Computed values

InCdF3 in Pm-3m by PET-MAD-S 1.6 (machine-learned potential) → bulk elastic modulus 71 GPa
Tl2SiCl6 in Fm-3m by LDA → theoretical VBM–CBM gap 2.47 eV
KHI$_2$ in R$\bar{3}$m by WC → theoretical minimum direct energy gap 3.950 eV
ScGaN$_2$ in Cm, -2% axial strain in the [010] direction by DD-r2SCANH → theoretical VBM–CBM gap 3.56 eV
LaNiIn$_3$ in I$\bar{4}$m2 by LDA → ΔE$_f$ -0.27 eV per atom
TiHfMoSi$_6$ in P2 by MACE-MPA-0 (machine-learned potential) → Hill shear modulus 116.7 GPa, Hill-averaged Young's modulus 291.3 GPa, Hill-averaged Poisson ratio 0.248, v$_L$ (polycrystal) 7.492 km/s, v$_t$ (polycrystal) 4.334 km/s, Debye temperature from elastic wave velocities 586.2 K
PbBr$_3$ in C2/m, applied [100]–[010] shear of +2.25% by evGW0@PBEsol → theoretical minimum direct energy gap 3.637 eV
Al4N3P in P3m1 by HSE06 → theoretical VBM–CBM gap 0.00 eV
AgCuSb in F$\bar{4}$3m by MACE-MPA-0 (machine-learned potential) → mean atomic volume 20.2 Å³ per atom
SiC in P3m1 by PBEsol (remark: without LO-TO splitting) → ω$_{max}$(Γ) 922 cm⁻¹; vs experiment: SiC (3-layer polytype, F-43m): highest zone-centre phonon = 795 cm⁻¹ (Raman)
Zr$_2$SiGeTeSe in Pmm2 by PBEsol → ω$_{max}$(Γ) of the simulation cell 317.0 cm⁻¹, alloy formation enthalpy from the P4mm parent compounds Zr$_2$Si$_2$TeSe and Zr$_2$Ge$_2$TeSe 4.409 meV per atom
beta-MoSi$_2$ by B1WC → theoretical minimum direct energy gap 1.296 eV
CdHg$_2$ZnS$_4$ in Cm by r2SCAN → ΔE$_f$ -0.55 eV per atom
Hf$_3$N$_4$ in C2/m by PBEsol → Hill shear modulus 131.4 GPa, Hill-averaged Young's modulus 327.1 GPa, Hill-averaged Poisson ratio 0.245, v$_L$ (polycrystal) 5.968 km/s, v$_t$ (polycrystal) 3.469 km/s
CuAlGaO$_4$ in Imma by r2SCAN+D3(BJ)-ATM → ΔE$_f$ -2.09 eV per atom
Sr$_2$ZnO$_3$ in Pnma by MACE-MPA-0 (machine-learned potential) → ΔE$_f$ -2.43 eV per atom
CuBS$_2$ in I$\bar{4}$2d, (110) in-plane biaxial strain of +3%, no out-of-plane cell relaxation by HSE06 → theoretical minimum direct energy gap 2.967 eV; vs experiment: CuBS2 (I-42d): optical gap = 3.61 eV (at an unstated temperature, by diffuse reflectance, on a powder)
ordered In0.2Ga0.2Al0.6P in Imm2, (001) biaxial strain, ε = -0.5% by optB88-vdW → theoretical VBM–CBM gap 1.65 eV
SnGe$_3$O$_6$ in R3, external pressure of 1 GPa by optB88-vdW → mean atomic volume 14.2 Å³ per atom
SnGe3Se4 in P3m1 by rVV10 → ΔE$_f$ -0.26 eV per atom
Al$_4$NPAs$_2$ in P$\bar{4}$2m by HSE12s → bulk elastic modulus 102 GPa
V$_3$W$_5$ in Im$\bar{3}$m by r2SCAN → density 14.96 g/cc, avg. NN distance r$_{NN}$ 2.684 Å, a-axis length 6.198 Å, average V-site bond length (8 nearest neighbors) 2.684 Å
Ti$_2$WIn in P4/mmm by r2SCAN → a-axis length 3.292 Å, c lattice constant 6.420 Å, density 9.411 g/cc, avg. NN distance r$_{NN}$ 2.780 Å, shortest In–neighbor distance in the first coordination shell 2.935 Å, longest In bond length in the first coordination shell 3.292 Å
NbMo2Pt in P42/mmc by HSE06 (remark: doubtful: it includes the strain energy of another functional's geometry) → ΔE$_f$ -0.19 eV per atom